Formula, Space group, System, Functional, Remark, Calculated smallest direct gap [eV], expt.
Ti3SiO8, "C2/m, #12", "biaxially strained by +2% in the (001) plane, cell otherwise fixed", GW (G₀W₀@PBE), -, 2.747, -
HfTi3O8, C222, -1% biaxial strain in the (001) plane, DFT-HSE06, -, 3.729, -
MgCdZnO3, P-3m1, -1% biaxial strain in the (11-20) plane, DFT-PBE, -, 1.094, -
Mg2CdSn5Se8, Pm, +2.4% biaxial strain in the (001) plane, DFT (LDA), -, 0.769, -
Ge2SeTe, -, "sheet, both in-plane lattice constants changed by +0.5%", HSE06@PBE, -, 1.032, -
InAlPAs, "R3m, #160", "biaxial ε∥ = +1%, (0001) plane", HSE06@PBE, -, 1.475, -
TlCl, Fm-3m, -, GW (G₀W₀@PBE), -, 3.937, TlCl (Pm-3m): smallest direct gap 3.42 eV
SrHfO3 (strontium hafnium oxide), "R3m, #160", external pressure of 10 GPa, rSCAN, -, 4.670, "SrHfO3 (Pnma): band gap 6.1 eV (film, spectroscopic ellipsometry)"
gallium aluminum arsenide (GaAl5As6), "Pmm2, #25", -, HSE06@PBE, -, 2.071, -
aluminum indium gallium arsenide (AlInGa4As6), "Cm, #8", -, PBE0@PBE, -, 1.910, -
potassium gold zirconium sulfide (KAuZrS3), "Cmcm, #63", -, DFT-PBEsol, -, 0.621, -
chalcopyrite CGSe, -, external pressure of 4 GPa, DFT-HSE06, -, 1.399, CuGaSe2 (I-42d) at ambient pressure: band gap 1.6 eV
elpasolite Cs2LiLaCl6, Fm-3m, at 2 GPa, HSE06@PBE, doubtful: the result may have an error that comes from the set-up or the analysis, 8.398, -
Li2TaNbO6, R3, -0.8% biaxial strain in the (0001) plane, DFT (LDA), -, 3.548, -
cadmium titanium chloride (CdTiCl6), -, "sheet, both in-plane lattice constants changed by +0.8%", GLLB-SC, -, 3.696, -
fluorite CdF2, Fm-3m, -1.2% biaxial strain in the (001) plane, GW (G₀W₀@PBE), -, 6.365, unstrained CdF2 (Fm-3m): smallest direct gap 8.4 eV
Mo2S3Se, -, "sheet, both in-plane lattice constants changed by +0.5%", GFN1-xTB (tight binding), -, 1.340, -
C (carbon), "Ia-3, #206", -, DFT-PBEsol, -, 2.288, C (Fd-3m): smallest direct gap 7.3 eV (ultraviolet reflectance with Kramers-Kronig analysis)
1T-stannic selenide, -, -, PBE+D3, -, 0.709, smallest direct gap 1.62 eV (optical measurement)
Ga4Se3S, "P3m1, #156", "biaxial ε∥ = -1%, (0001) plane", HSEsol, -, 1.934, -
TiSiO4 (titanium orthosilicate), "Cmmm, #65", "biaxially strained by +1.5% in the (001) plane, cell otherwise fixed", DFT-PBE, -, 1.136, -
Cd4Se3Te, P3m1, +3% uniaxial strain along [0001], DFT-HSE06, -, 0.805, -
GaTe (gallium monotelluride), -, "sheet, both in-plane lattice constants changed by +2%", HSE06@PBE, -, 2.043, -
HfSiO4 (hafnium(IV) silicate), "Cmmm, #65", "biaxially strained by +2.4% in the (100) plane, cell otherwise fixed", HSE06@PBE, -, 3.692, -